Computed values

Q: What does PBE0 give for beta′-molybdenum trioxide?
A: The calculated minimum direct band gap is 3.238 eV.
As measured, MoO3 (orthorhombic alpha-MoO3, Pnma) has a smallest direct gap of 3.2 eV (nanostructure, diffuse reflectance spectroscopy).

Task: estimate the PBEsol result for MgGeSb2 (space group Pna21) (+1% biaxial strain in the (001) plane).
Answer: cell length a 7.681 Å, b-axis length 9.102 Å, lattice constant c 7.238 Å, density ρ 4.469 g/cc, average nearest-neighbor distance 2.687 Å and min. Ge–1NN distance 2.640 Å

Task: estimate the PBEsol result for ordered In0.5Ga1.5O3 (space group #148).
Answer: mean atomic volume 10.5 Å3/atom

Task: estimate the PET-OMAD-S (machine-learned potential) result for AlGaN3Sc (space group #107).
Answer: minimum optical phonon frequency ω_min at the Γ point (imaginary modes negative) 145.1 1/cm

Task: estimate the PBEsol result for CoSb2Sn (space group #160).
Answer: formation enthalpy 0.40 eV/atom

Task: estimate the LDA result for yttrium oxide (space group #167).
Answer: calculated minimum direct band gap 4.581 eV
Measurements on Y2O3 (Ia-3) find a band gap of 5.6 eV (approximate).

Task: estimate the PET-OMat-S (machine-learned potential) result for Si (space group Pm-3m).
Answer: single-crystal elastic constant C11 209.5 GPa, single-crystal elastic constant C12 57.61 GPa and single-crystal elastic constant C44 -2.90 GPa

Task: estimate the PBEsol result for Al4GaInN6 (space group #156) (external pressure of 10 GPa).
Answer: mean atomic volume 10.9 Å3/atom

Q: What does r²SCAN give for Br4Cl2LaSc (space group #6) (uniaxial strain ε = +1.5% along [001])?
A: The mean atomic volume is 32.1 Å3/atom.

Task: estimate the PBE+D3(BJ) result for VW2MoS8 (space group P-6m2) (on the lattice of NbW2MoS8).
Answer: DOS near E_F (about ±0.4 eV) 0.149 states/eV per atom, spin polarization near E_F -26.19 % and largest local spin magnetic moment μ_spin 0.743 μB

Q: What does PET-MAD-S 1.6 (machine-learned potential) give for ScInN2 (space group P4/mmm) (-1% uniaxial strain along [110])?
A: The mean atomic volume is 11.9 Å3/atom.

Q: What does PBEsol give for Hf2LaO7Y (space group #74) (biaxial ε_∥ = -0.5%, (100) plane)?
A: The largest O–ligand distance in the first coordination shell is 2.353 Å and the strain perpendicular to the (100) plane is 0.381 %.

Task: estimate the r2SCAN+rVV10 result for ordered Si0.5Ge0.5 (space group #156) (uniaxial strain ε = -1% along [1-100]).
Answer: calculated minimum direct band gap 0.841 eV

Q: What does optB86b-vdW give for VFeIrGe (space group F-43m) (remark: not the ground state; doubtful: it includes the strain energy of another functional's geometry)?
A: The formation enthalpy is -0.22 eV/atom.

Q: What does r²SCAN give for CoNiSi4 (space group #166)?
A: The formation enthalpy is -0.42 eV/atom.

Task: estimate the PBE result for CaF2-type cobalt disilicide.
Answer: DOS near E_F (about ±0.2 eV) 0.354 states/eV per atom and ⟨v_F⟩ 7.316 10⁵ m/s

Q: What does EAM (force field) give for Ag6Mg (space group #139) (uniaxial strain ε = -1% along [100])?
A: The strain energy is 0.461 meV per atom and the stress along the uniaxial loading direction (positive for tension) is -0.868 GPa.

Task: estimate the LDA result for Co3GeNi3Si2 (space group #6).
Answer: net magnetization 0.14 μB/atom

Q: What does WC give for CaCuGaP2 (space group I-4m2) (remark: without LO-TO splitting)?
A: The highest Γ-point phonon frequency is 294 1/cm.

Q: What does PBE+D3(BJ) give for In6S3Se2Te (space group #8)?
A: The min. S–1NN distance is 2.567 Å and the largest S–ligand distance in the first coordination shell is 2.575 Å.

Q: What does PBEsol give for ZrNiSi4 (space group R-3m)?
A: The density ρ is 4.710 g/cc, the average nearest-neighbor distance is 2.372 Å, the cell length a is 3.676 Å, the lattice constant c is 23.70 Å and the mean distance d_avg of the 8 nearest atoms from the Zr site is 2.761 Å.

Task: estimate the PBEsol result for Ag5PdSn2 (space group #25) (remark: doubtful: it includes the strain energy of another functional's geometry).
Answer: formation enthalpy -0.13 eV/atom

Task: estimate the RPBE result for LiNiOS (space group #160) (external pressure of 4 GPa).
Answer: mean atomic volume 11.4 Å3/atom

Task: estimate the r²SCAN result for Bi2In5P3 (space group #119).
Answer: K_0 52 GPa